Simulation summary

Task: estimate the MACE-MPA-0 (machine-learned potential) result for BaSrGeS4 in P2_1/m (-0.8% strain applied along the [100] axis).
Answer: V/N 27.4 Å3/atom

Task: estimate the MACE-MPA-0+D3(BJ) (machine-learned potential) result for Sc3GaAl4N8 in Cm (+1% biaxial strain in the (010) plane).
Answer: V/N 12.0 Å3/atom

Q: What does r²SCAN give for SbB4N5 in I-4?
A: The V/N is 7.7 Å3/atom.

Q: What does PBEsol give for KLaTi2O6 in Fm-3m?
A: The V/N is 11.7 Å3/atom.

Q: What does MACE-MPA-0 (machine-learned potential) give for MnCdGe2As4 in I-4?
A: The V/N is 25.2 Å3/atom.

Q: What does r2SCAN+rVV10 give for Ge3Cl2Br4 in P-3m1 (+3.6% biaxial strain in the (0001) plane)?
A: The V/N is 28.8 Å3/atom.

Task: estimate the r2SCAN+rVV10 result for Pt3HfTeSe7 in P3m1 (P = 1 GPa).
Answer: V/N 22.3 Å3/atom

Task: estimate the r²SCAN result for MnN in I4/mmm (+1% biaxial strain in the (001) plane).
Answer: V/N 9.3 Å3/atom

Task: estimate the MACE-MPA-0 (machine-learned potential) result for Ti3Co2Cu in P-3m1.
Answer: V/N 13.6 Å3/atom

Task: estimate the PET-MAD-S 1.6 (machine-learned potential) result for AgCuBi in I4/mmm.
Answer: V/N 20.1 Å3/atom

Task: estimate the PBEsol result for alpha-PbO2-type SnO2 in Pbcn (-4.5% biaxial strain in the (100) plane).
Answer: V/N 11.5 Å3/atom
When unstrained SnO2 (P42/mnm) is measured, the volume is 11.91 Å³/atom (diffraction).

Task: estimate the GFN1-xTB (tight binding) result for BAl3P3As in P3m1.
Answer: V/N 19.1 Å3/atom

Q: What does PBEsol give for SrCaBi6 in Amm2?
A: The V/N is 30.4 Å3/atom.

Task: estimate the PET-OMAD-S+D3(BJ) (machine-learned potential) result for C2HgN2 in I-42d (remark: doubtful: it relaxed to a cell whose proportions differ from the given one's by over 8%).
Answer: V/N 20.3 Å3/atom
Experimentally, it has a volume of 20.64 Å³/atom (diffraction).

Q: What does PET-MAD-S 1.6 (machine-learned potential) give for WZ AlAs (+1% strain applied along the [0001] axis)?
A: The V/N is 23.1 Å3/atom.
Experimentally, unstrained AlAs (F-43m) has a volume of 22.67 Å³/atom (diffraction).

Q: What does PBEsol give for Sn2SSeTe2 in P2?
A: The V/N is 30.4 Å3/atom.